MoTe2(0001) (P6_3/mmc) on GeSe(100) (Pnma) | r2SCAN+rVV10 | work of separation 0.361 J/m² | shortest distance across 3.53 Å | interface dipole -0.0994 eV
CdZnTe2(100) (P-4m2) [zincblende (110)] on MgGeP2(110) (I-42d) | r2SCAN+rVV10 | work of separation 0.661 J/m² | shortest distance across 2.29 Å | interface dipole -0.237 eV
TaS2(0001) (P6_3/mmc) on NiGe(001) (Pnma) | r2SCAN+rVV10 | work of separation 1.13 J/m² | shortest distance across 2.32 Å | contact potential 1.48 eV
ScTaNi2Al2 (No. 12) | r²SCAN | formation energy -0.52 eV/atom
GaSb(111)A (F-43m) on CsO(010) (Immm) | r2SCAN+rVV10 | work of separation 0.703 J/m² | shortest distance across 2.05 Å | interface dipole 2.47 eV
ZnTe(111)B (F-43m) on CsO(010) (Immm) | r2SCAN+rVV10 | work of separation 0.752 J/m² | shortest distance across 1.88 Å | interface dipole 1.97 eV
Fm-3m Ar(111) on P-3m1 CaMg2N2(0001) | r2SCAN+rVV10 | work of separation 0.145 J/m² | shortest distance across 3.21 Å | interface dipole -0.734 eV
Sb3Ti on amorphous HfO2 | r²SCAN (remark: a learned potential made the glass; this method failed a lab check: effective work function on HfO₂) | effective work function 4.27 eV
Pm-3m KMgF3(100) on Fm-3m SrSe(100) | r2SCAN+rVV10 with HSE06 band edges | valence offset (film less substrate) -4.82 eV | conduction offset (film less substrate) 2.03 eV
In(110) (I4/mmm) on PbI2(0001) (P6_3mc) | r2SCAN+rVV10 (remark: this method failed a lab check: work of separation) | work of separation 0.241 J/m²
Ir(100) (Fm-3m) on Ba2PbO4(001) (I4/mmm) | r2SCAN+rVV10 | shortest distance across 2.04 Å | interface dipole 3.53 eV
TiSi(110) (Pnma) on BaSnO3(110) (Pm-3m) | r2SCAN+rVV10 | shortest distance across 1.75 Å | interface dipole -0.211 eV
V2C(010) (Pbcn) on AlN(10-10) (P6_3mc) | r2SCAN+rVV10 (remark: this method failed a lab check: work of separation) | work of separation 3.52 J/m²
Tl2Ge2O7 (No. 92) | r²SCAN | formation energy -1.30 eV/atom
Fm-3m KBr(100) on Pnma SrGd2O4(001) | r2SCAN+rVV10 | work of separation 0.435 J/m² | shortest distance across 2.71 Å | interface dipole -0.532 eV
film of WS2(0001) (P6_3/mmc) on GaAs(110) (F-43m) | r2SCAN+rVV10 with HSE06 band edges | valence offset (film less substrate) -0.328 eV | conduction offset (film less substrate) -0.130 eV
Ir(001) on scheelite-type CaWO4(112) | r2SCAN+rVV10 (remark: this method failed a lab check: a work of adhesion's change between two substrates) | work of separation 1.03 J/m² | work of adhesion (at most twice the metal's surface energy) 1.03 J/m² | contact angle 135 degrees
Bi2GeO5 (No. 36) | HSE06 | computed band gap 3.76 eV [experiment: Bi2GeO5 (orthorhombic, Cmc21): optical gap = 3.35 eV (powder, nanostructure, from absorption edge near 370 nm, nanosheet microflowers, UV-vis diffuse reflectance)]
Li2Te(110) (Fm-3m) on Na2Te(110) (Fm-3m), coincidence cell 3 | r2SCAN+rVV10 | work of separation 0.324 J/m² | shortest distance across 2.82 Å | interface dipole 0.219 eV
MnHf3N4 (No. 221) | r²SCAN | formation energy -1.64 eV/atom
NaNd3Pt8 (No. 160) | r²SCAN (remark: 4f levels left out) | computed band gap 0.00 eV
Li2Te(110) (Fm-3m) on GaN(110) (F-43m) | r2SCAN+rVV10 | work of separation 1.37 J/m² | shortest distance across 2.00 Å | interface dipole -0.279 eV
La2BiO2(101) (I4/mmm) on Cs2O(0001) (R-3m) | r2SCAN+rVV10 | shortest distance across 2.21 Å | interface dipole 1.15 eV
NaI(H2O)2 (2L) | r2SCAN+rVV10 | work of separation 0.349 J/m² | shear stiffness 16.9 GPa/nm | gap between the layers' outermost nuclei 2.01 Å
film of CaO2H2(0001) (P-3m1) on MgO(100) (Fm-3m) | r2SCAN+rVV10 with HSE06 band edges | valence offset (film less substrate) -0.796 eV | conduction offset (film less substrate) -1.35 eV
Fm-3m Na2Se(111) on F-43m CdS(110) | r2SCAN+rVV10 with HSE06 band edges | valence offset (film less substrate) 0.275 eV | conduction offset (film less substrate) 1.11 eV
rhombohedral lanthanum aluminate (No. 167) | HSE06 | computed least direct gap 5.37 eV | computed band gap with spin-orbit coupling 5.31 eV [experiment: band gap = 5.6 eV (single crystal, optical measurement)]
RbLuO2(0001) (R-3m) on RbYS2(0001) (R-3m), coincidence cell 2 | r2SCAN+rVV10 | work of separation 1.07 J/m² | shortest distance across 2.67 Å | interface dipole -0.109 eV
film of CdF2(110) (Fm-3m) on La3TaO7(001) (Cmcm), coincidence cell 2 | r2SCAN+rVV10 with HSE06 band edges | valence offset (film less substrate) -2.60 eV | conduction offset (film less substrate) -2.31 eV
Ti(0001) (P6_3/mmc) on PbSb2O6(10-11) (P-31m) | r2SCAN+rVV10 (remark: this method failed a lab check: work of separation) | work of separation 6.00 J/m²
In2Se3-oct/BiOI vdW heterojunction | HSE06 with r2SCAN's spin-orbit shift | computed lower sheet's gap 2.01 eV | computed upper sheet's gap 1.50 eV
WSSe/MoSe2 vdW heterojunction | r2SCAN+rVV10 | binding energy 17.5 meV/Å² | spacing 3.54 Å | interface dipole -0.0316 eV